{"formula": "intermetallic TaTi3Al8", "sg": "Cm", "xc": "r2SCAN", "N(E) within ~0.4 eV of E_F [states/eV per atom]": 0.397}
{"formula": "intermetallic Zr2PdAu3Al2", "sg": "P3m1", "xc": "EAM (force field)", "bulk modulus B [GPa]": 99}
{"formula": "MnAl2Ge (manganese aluminum germanide)", "sg": "Cmcm", "case": "biaxial ε_∥ = +3%, (010) plane", "xc": "PBEsol", "mean atomic volume [Å3/atom]": 14}
{"formula": "CoTiO3 (cobalt titanium oxide)", "sg": "Pnma", "case": "at the lattice parameters of MnTiO3", "xc": "PBEsol", "largest atomic spin magnetic moment [Bohr magnetons]": 2.514, "observed": "unstrained CoTiO3 (ilmenite, R-3): ordered moment = 3.08 μB (for Co, 1.5 K, neutron powder diffraction)"}
{"formula": "SrLaBiZrO6", "sg": "R3", "xc": "BLYP", "enthalpy of formation [eV/atom]": -2.9}
{"formula": "C12H8N2S4", "sg": "P-1", "xc": "rVV10", "mean atomic volume [Å3/atom]": 12}
{"formula": "C12H20CoN2O12", "sg": "C2/m", "case": "at 0.5 GPa", "xc": "HLE16", "largest atomic spin magnetic moment [Bohr magnetons]": 2.694}
{"formula": "RuNi7Si8 (ruthenium nickel silicide)", "sg": "Cm", "xc": "revTPSS", "N(E) within ~0.4 eV of E_F [states/eV per atom]": 0.282}
{"formula": "ZnTiF6", "sg": "P-31c", "xc": "OFR2", "electron effective mass [m₀]": 3.79}
{"formula": "BaCaBiBr (barium calcium bismuth bromide)", "sg": "R-3m", "case": "-4.5% [1-100] uniaxial strain", "xc": "HSE06", "calculated band gap [eV]": 2.3}
{"formula": "intermetallic Ag4IrNiAl6", "sg": "P4mm", "xc": "r2SCAN", "volumetric mass density [g/cc]": 7.727, "mean nearest-neighbor separation [Å]": 2.681, "a [Å]": 2.882, "length of lattice vector c [Å]": 21.84, "average distance from the Ag site to its first coordination shell [Å]": 2.914}
{"formula": "C6H6IP", "sg": "P21/m", "xc": "r2SCAN+D3(BJ)", "mean atomic volume [Å3/atom]": 13}
{"formula": "Pb5S2SeTe2", "sg": "I4mm", "xc": "WC", "calculated min. direct gap [eV]": 0.610}
{"formula": "intermetallic PdLi4", "sg": "Immm", "xc": "HSE06", "enthalpy of formation [eV/atom]": -0.3}
{"formula": "CO2", "sg": "Pbcn", "case": "at 1.5 GPa", "xc": "r2SCAN0", "calculated band gap [eV]": 9.5}
{"formula": "intermetallic TiVPd4", "sg": "C2/m", "xc": "MACE-MPA-0 (machine-learned potential)", "bulk modulus B [GPa]": 159}